At the hybrid DFT (HSE06) level, TiIrGeSi (P4mm) shows a mean density of states in a window of roughly ±0.2 eV centred on E_F of 0.408 states/eV per atom and a mean carrier speed at the Fermi energy of 4.943 10⁵ m/s.
According to MACE-MPA-0 (machine-learned potential), Sc2TiAlN (P4/mmm, #123) has a heat of formation of -1.05 eV atom⁻¹.
According to vdW-DF3-opt1, Ge4AsP3 (I4mm) has a calculated VBM–CBM gap of 0.00 eV.
At the DFT (r2SCAN) level, SrMgAu2 (P4/mmm) shows a (ρλ)_c of 11.16 10⁻¹⁶ Ω m².
According to SG4, YVN2 (R-3m, #166) (keeping the YTaN2 lattice) has a mean density of states in a window of roughly ±0.2 eV centred on E_F of 0.563 states/eV per atom and a mean carrier speed at the Fermi energy of 2.652 10⁵ m/s.
According to HSEsol+SOC, MgZnTe2 (I-42d) (+1% biaxial strain in the (110) plane) has a mean atomic volume of 30.8 A^3/atom.
According to SCAN+rVV10, LaPtSi (I41md, #109) ((001) biaxial strain, ε = -0.5%) has a mean density of states in a window of roughly ±0.2 eV centred on E_F of 0.627 states/eV per atom, a ΔE vs. the undeformed cell of 0.669 meV/atom and an average in-plane stress (tensile positive) of -0.846 GPa.
According to r2SCAN+rVV10, Mg2CoSn (P63/mmc, #194) (+1% uniaxial deformation along [11-20]) has a mean atomic volume of 18.0 A^3/atom.
Experiment gives YTaO4 (C2/c) an optical gap of 5.0 eV (single crystal, absorption edge from Tauc plots of polarized transmittance). At the hybrid DFT (HSE06) level, YTaO4 (Cmc21, #36) shows a calculated direct band gap of 5.488 eV.
At the DFT (r2SCAN) level, KNaMg2Bi2 (P4mm) shows a heat of formation of -0.57 eV atom⁻¹.
At the DFT (r2SCAN) level, SnGe2S6 (C2/c, #15) shows a lowest optical phonon frequency at Γ (imaginary shown as negative) of 40.71 1/cm, an orientationally averaged electronic relative permittivity ε_r,∞ of 5.518 and a zero-frequency electronic refractive index (directional average) of 2.349.
At the DFT (PBEsol) level, Au4In3GaO8 (P-3m1) (remark: without LO-TO splitting) shows a top zone-centre optical mode of 658 1/cm.
At the r2SCAN+SOC level, SrAgZn2Ga (Imm2) shows a mean density of states in a window of roughly ±0.2 eV centred on E_F of 0.427 states/eV per atom.
According to DFT (r2SCAN), LaNi2Ga2 (I4/mmm, #139) (remark: without LO-TO splitting) has a top zone-centre optical mode of 245 1/cm.
According to Stillinger-Weber (force field), Cd4HgS3Te2 (R3m) has a VRH shear modulus G of 25.37 GPa, a Hill-averaged Young's modulus of 65.42 GPa, a c11 of 84.39 GPa, a c12 of 34.08 GPa, a c13 of 33.47 GPa and a c33 of 96.33 GPa.
According to DFT (PBEsol), CaTiN2 (Pmmn) has a heat of formation of -1.56 eV atom⁻¹.
At the DFT (PBEsol) level, Li2ZnSnTe4 (I-42m, #121) shows a bulk elastic modulus of 29 GPa.
At the r2SCAN+rVV10 level, TlGaSSe (C2/m, #12) (under uniaxial strain of +3% in the [100] direction, other dimensions fixed) shows a lowest optical phonon frequency at Γ (imaginary shown as negative) of 29.52 1/cm.
According to WC, Ta3NbW2C3 (P3m1) has a mean density of states in a window of roughly ±0.2 eV centred on E_F of 0.356 states/eV per atom.
At the DFT (r2SCAN) level, Ag2ZnPbS4 (I-4) shows a mean atomic volume of 23.7 A^3/atom.
At the MACE-MPA-0 (machine-learned potential) level, SrCaAlTaO6 (F-43m, #216) (remark: doubtful: the cell and its end members may not have kept one structure) shows a mixing energy relative to Sr2AlTaO6 and Ca2AlTaO6 in the Fm-3m structure of 2.303 meV/atom.
According to DFT (PBEsol), MnCoNi4 (Pmm2, #25) has a mean atomic volume of 10.6 A^3/atom.
At the hybrid DFT (HSE06) level, orthorhombic LaGaO3 ([001], [010] shear strain component = +3%) (remark: without LO-TO splitting) shows a top zone-centre optical mode of 710 1/cm.
According to DFT-LDA, Ca4AsSeSCl (I-4m2, #119) has a VRH shear modulus G of 36.79 GPa, a Hill-averaged Young's modulus of 89.64 GPa, a max. Γ phonon freq. (computed cell) of 239.1 1/cm, a mixing energy relative to Ca4AsS2Cl and Ca4AsSe2Cl in the I4/mmm structure of 1.266 meV/atom, a Voigt-Reuss-Hill Poisson ratio ν_VRH of 0.218 and a longitudinal sound speed in the polycrystalline material of 5.528 km s⁻¹.